Q: What does DFT-r2SCAN give for Sc3Ni2Al4 (Cmcm)?
A: The shear modulus is 82 GPa and the Young's modulus is 199 GPa.

Q: What does TASK give for AgInAl4Se8 (F-43m)?
A: The calculated excess of the least direct gap over the band gap in TASK is 0.00 eV.

Q: What does DFT-r2SCAN give for orthorhombic Pr₄ZnSi₃ (Pmm2) (remark: 4f moments left out; the magnetic order is undecided)?
A: The largest atomic moment is 0.23 μB, the magnetisation is 0.09 T, the size of the spin polarisation at Fermi level is 5 % and the lead of parallel spins over the best other order is 3 meV per magnetic atom.

Task: estimate the DFT-r2SCAN result for orthorhombic Fe₁₄CoAl (Cmmm) (remark: 40% if the elements aren't told apart).
Answer: share of the equilibrium shape on its main form of face 26 %

Task: estimate the DFT-r2SCAN result for the (102) surface of TaPt2Be (P4/mmm).
Answer: work function 5.06 eV

Q: What does DFT-r2SCAN give for rhombohedral CdHf(BO₃)₂ (R3̄)?
A: The net moment is 0.00 μB/atom.

Task: estimate the r2SCAN+rVV10 result for the (010) orthorhombic CdZn₂S₃ surface (Cmc2₁).
Answer: surface energy 0.60 J/m2

Task: estimate the DFT-r2SCAN result for tetragonal Sc₄NiIr₃ (I4/mmm).
Answer: density 10.33 g/cm³, energy above competing phases 3 meV/atom, cohesive energy 6.24 eV/atom and states at Fermi level 0.40 per eV per atom

Task: estimate the DFT-r2SCAN result for monoclinic LaPr₇Nb₈O₃₂ (C2).
Answer: energy of formation -3.40 eV/atom

Task: estimate the r2SCAN+rVV10 result for orthorhombic BiInO₂ (Pnma).
Answer: net moment 0.00 μB/atom

Task: estimate the DFT-r2SCAN result for monoclinic Mn₃Pt₇ (C2/m).
Answer: shear modulus 85 GPa and Young's modulus 224 GPa

Q: What does DFT-r2SCAN give for CsHg2Bi (Pnma)?
A: The volume is 36.5 Å³/atom.

Q: What does DFT-r2SCAN give for the sulfur interstitial (Sᵢ) in orthorhombic Y₂HfN₃ (Immm)?
A: The change of the cell's net moment with one S atom added is 0.00 μB.

Task: estimate the DFT-r2SCAN result for tetragonal Zn₃BeS₄ (I4̄2m).
Answer: volume 18.1 Å³/atom

Task: estimate the r2SCAN+rVV10 result for AgHg2AlTe4 (I-42m).
Answer: shear modulus 15 GPa and Young's modulus 40 GPa

Q: What does DFT-r2SCAN give for T′-La₂PdO₄?
A: The bulk modulus is 139 GPa.

Task: estimate the DFT-HSE06 result for triclinic AgGe₂Te₃ (P1̄).
Answer: calculated least direct gap 1.10 eV and calculated band gap with spin-orbit coupling 0.50 eV

Q: What does r2SCAN+rVV10 give for orthorhombic V₃SiN (Cmcm)?
A: The density is 5.79 g/cm³, the energy above competing phases is 33 meV/atom, the cohesive energy is 5.82 eV/atom and the states at Fermi level is 0.54 per eV per atom.

Q: What does DFT-r2SCAN give for the hydrogen interstitial (Hᵢ) in tetragonal URu₂Pt (P4/mmm)?
A: The binding energy of one added H atom is -0.07 eV, the volume that one added H atom takes up is 2.2 Å³ and the change of the cell's net moment with one H atom added is 0.00 μB.

Task: estimate the HSEsol result for orthorhombic CdSiN₂ (Pna2₁).
Answer: net moment 0.00 μB/atom

Task: estimate the r2SCAN+rVV10 result for CsK2Sb (Fm-3m).
Answer: energy of formation -0.59 eV/atom

Q: What does G0W0@r2SCAN give for BiO2 (C2/c)?
A: The calculated band gap by G0W0 is 2.51 eV.
When it is measured, the optical gap is 2.0 eV (at an unstated temperature).

Q: What does DFT-r2SCAN give for monoclinic KPrSiSe₄ (P2₁)?
A: The energy of formation is -1.46 eV/atom.

Task: estimate the DFT-HSE06 result for tetragonal AgIn₃As₂Te₂ (P4̄m2).
Answer: calculated least direct gap 0.38 eV, density 5.71 g/cm³ and energy above competing phases 12 meV/atom